DFT results

CdF<sub>2</sub>·2H<sub>2</sub>O [I-4m2] was studied in r2SCAN+rVV10, where its calculated band gap equals 4.18 eV. Within HSE06, Re2TcI9 [P21/m] is found to have a calculated band gap of 1.22 eV. Within r2SCAN+rVV10, diamond-cubic Ge [Fd-3m] is found to have a calculated band gap of 0.45 eV. PbIn2O4 [Pnma] was studied in HSE06, where its calculated band gap equals 3.22 eV. Within HSE06, AlMo<sub>3</sub>Si<sub>2</sub>ON<sub>8</sub>H<sub>3</sub> [Cm] is found to have a calculated band gap of 2.32 eV. Cu<sub>2</sub>Ti<sub>8</sub>Se<sub>16</sub>I [R3m] was studied in r2SCAN+rVV10, where its calculated band gap equals 0.00 eV. Within an optimally tuned hybrid with spin-orbit coupling, Na<sub>3</sub>BiO<sub>4</sub> [P2/c] is found to have a calculated band gap of 3.43 eV. Measurements on it find a band gap of 2.61 eV (monoclinic, powder). Within G0W0 with spin-orbit coupling, HgRh<sub>2</sub>S<sub>4</sub> [Fd-3m] is found to have a calculated band gap of 1.31 eV. Ba<sub>2</sub>PtTiO<sub>6</sub> [Fm-3m] was studied in r2SCAN+rVV10, where its calculated band gap equals 1.29 eV. ordered Mg<sub>0.5</sub>Cd<sub>0.5</sub>O [R-3m] was studied in HSE06, where its calculated band gap equals 2.96 eV. Ni3TeO6-type Mn<sub>2</sub>ScSbO<sub>6</sub> was studied in r2SCAN+U, where its calculated band gap equals 2.61 eV. Within HSE06, MgIn2N2 [R-3m] is found to have a calculated band gap of 1.05 eV. Within r2SCAN+rVV10, Y2C3 [I-43d] is found to have a calculated band gap of 0.00 eV. Experimentally, it has a band gap of 0 eV (a metal, no gap). Within r2SCAN+rVV10, Rb<sub>2</sub>Ba<sub>3</sub>GaTa<sub>3</sub>O<sub>13</sub> [Cmcm] is found to have a calculated band gap of 2.60 eV. Within r2SCAN, K<sub>3</sub>V<sub>2</sub>AsO<sub>8</sub> [P1] is found to have a calculated band gap of 2.98 eV. Ti<sub>4</sub>CuGa<sub>7</sub>Al<sub>4</sub> [Immm] was studied in r2SCAN, where its calculated band gap equals 0.00 eV. Within r2SCAN+rVV10, CsTaW<sub>8</sub>Se<sub>6</sub>S<sub>12</sub> [P6<sub>3</sub>/mmc] is found to have a calculated band gap of 1.75 eV. Within HSE06, NaSc₆RuI₁₂ [R3̄, no. 148] is found to have a calculated band gap of 1.15 eV. Within HSE06, orthorhombic CdSnN<sub>2</sub> is found to have a calculated band gap of 0.82 eV. Within HSE06, AgCuAl<sub>2</sub>S<sub>4</sub> [I-4] is found to have a calculated band gap of 3.07 eV. Ca<sub>2</sub>SiS<sub>4</sub> [P2<sub>1</sub>/m] was studied in HSE06, where its calculated band gap equals 3.54 eV. ZnO [Pbca] was studied in HSE06, where its calculated band gap equals 2.54 eV. In the lab, ZnO (hexagonal, P63mc) shows a band gap of 3.3 eV. Within r2SCAN+rVV10, Pb<sub>4</sub>CdTe<sub>5</sub> [I4/m] (remark: without spin-orbit coupling) is found to have a calculated band gap of 0.20 eV. Within DD-r2SCANH, CsErS<sub>2</sub> [P6<sub>3</sub>/mmc] (remark: 4f levels left out) is found to have a calculated band gap of 3.78 eV. Bi<sub>16</sub>AuZr<sub>15</sub>O<sub>56</sub> [P1] was studied in r2SCAN, where its calculated band gap equals 0.53 eV. BiScTiO<sub>6</sub> [I4] was studied in r2SCAN, where its calculated band gap equals 2.19 eV. Within HSE06, Mg<sub>3</sub>CH<sub>3</sub>Br<sub>5</sub> [P31m] is found to have a calculated band gap of 5.63 eV. Within r2SCAN, Ca<sub>2</sub>AuSb [Fm-3m] is found to have a calculated band gap of 0.51 eV. CoGa<sub>2</sub> [Fddd] was studied in HSE06, where its calculated band gap equals 0.00 eV. Within r2SCAN+rVV10, Cu(NO<sub>3</sub>)<sub>2</sub> [P2<sub>1</sub>/c] is found to have a calculated band gap of 1.40 eV. Zn<sub>12</sub>Sn<sub>12</sub>BiAs<sub>6</sub>P<sub>17</sub> [C2] was studied in r2SCANh, where its calculated band gap equals 1.35 eV. PtCu<sub>2</sub>Si<sub>3</sub> [P6<sub>3</sub>/mmc] was studied in r2SCAN, where its calculated band gap equals 0.00 eV.